Crystal  Space group  measured  Theory  Remark  B/G  v<sub>l</sub> [km s⁻¹]  Transverse wave speed c<sub>T</sub> [km s⁻¹]  Debye sound velocity v<sub>D</sub> [km s⁻¹]  Debye temperature θ<sub>D</sub> [K]  Minimum lattice contribution to the thermal conductivity [W/m·K]
LaMnFeP<sub>2</sub> (lanthanum manganese iron phosphide)  I-4m2  -  r²SCAN  metallic, and in good metals electrons carry most of the heat  1.70  4.94  2.83  3.15  361  0.88
Sc6NiGa5  Cmmm  -  r²SCAN  metallic, and in good metals electrons carry most of the heat  2.11  5.30  2.85  3.19  361  0.89
Ag<sub>2</sub>BaSiTe<sub>2</sub>Se<sub>2</sub>  C2  -  r²SCAN+rVV10  -  2.57  3.07  1.56  1.74  170  0.37
Nb<sub>2</sub>CoB<sub>2</sub> (niobium cobalt boride)  Immm  -  r²SCAN  metallic, and in good metals electrons carry most of the heat  1.43  7.92  4.76  5.27  704  2.0
Sr<sub>2</sub>Ag<sub>3</sub>Au intermetallic  Cm  -  r²SCAN  metallic, and in good metals electrons carry most of the heat  2.56  3.18  1.61  1.81  184  0.41
C<sub>4</sub>H<sub>7</sub>N<sub>8</sub>NaO<sub>3</sub>  P-1  -  r²SCAN+rVV10  -  2.45  4.75  2.44  2.73  386  1.2
SrMgSn<sub>2</sub>Se<sub>4</sub> (strontium magnesium tin selenide)  P2/m  -  r²SCAN+rVV10  -  1.86  4.25  2.38  2.65  264  0.56
C<sub>15</sub>H<sub>12</sub>BrNO  P2<sub>1</sub>  -  r²SCAN+rVV10  -  2.50  3.37  1.72  1.93  266  0.82
Sc2HfCo2  C2/c  -  r²SCAN  metallic, and in good metals electrons carry most of the heat  3.37  4.46  2.06  2.32  266  0.71
Hf<sub>8</sub>C<sub>2</sub>O  C2/m  -  r²SCAN  metallic, and in good metals electrons carry most of the heat  1.80  4.58  2.59  2.88  331  0.81
AgCoCrF<sub>6</sub> (silver cobalt chromium fluoride)  P-31c  -  r²SCAN+U  -  3.26  4.26  1.99  2.24  278  0.80
ScCu<sub>6</sub>Zn<sub>6</sub> intermetallic  Immm  -  r²SCAN  metallic, and in good metals electrons carry most of the heat  2.78  4.82  2.38  2.67  334  0.94
CaMgGa4  P-6m2  -  r²SCAN  metallic, and in good metals electrons carry most of the heat  1.67  4.64  2.68  2.98  329  0.77
alpha-ZrS<sub>2</sub>O<sub>8</sub>  -  -  r²SCAN  -  2.00  6.15  3.37  3.76  492  1.4
EuHI  P4/nmm  -  r²SCAN+rVV10  -  1.42  2.68  1.61  1.79  183  0.39
Bi4GeTe7  P-3m1  Debye temperature 135.7 K (polycrystal, calorimetric, low-temperature heat capacity)  r²SCAN+rVV10  -  1.55  2.82  1.66  1.84  170  0.33
RhCaPN  P4/nmm  -  r²SCAN  metallic, and in good metals electrons carry most of the heat  1.86  6.86  3.84  4.28  517  1.3
YBi<sub>2</sub>RuO<sub>8</sub> (yttrium bismuth ruthenium oxide)  Cmmm  -  r²SCAN  metallic, and in good metals electrons carry most of the heat  2.25  5.55  2.93  3.27  406  1.1
Sc4MgIr5  P4/mmm  -  r²SCAN  metallic, and in good metals electrons carry most of the heat  2.01  4.94  2.70  3.01  355  0.90
Ni<sub>2</sub>IrZn<sub>8</sub> intermetallic  C2/m  -  r²SCAN  metallic, and in good metals electrons carry most of the heat  2.74  4.61  2.28  2.56  325  0.92
CaAuInAl intermetallic  Amm2  -  r²SCAN  metallic, and in good metals electrons carry most of the heat  1.68  4.17  2.40  2.67  285  0.64
C9H7ClN2S2  P21  -  r²SCAN+rVV10  -  2.37  3.20  1.66  1.86  243  0.70
Ba2ZnHfSe5  Cmc21  -  r²SCAN+rVV10  -  1.86  3.55  1.99  2.21  218  0.46
C<sub>7</sub>H<sub>6</sub>N<sub>2</sub>O<sub>8</sub>  C2  -  r²SCAN+rVV10  -  2.52  3.95  2.01  2.25  318  0.99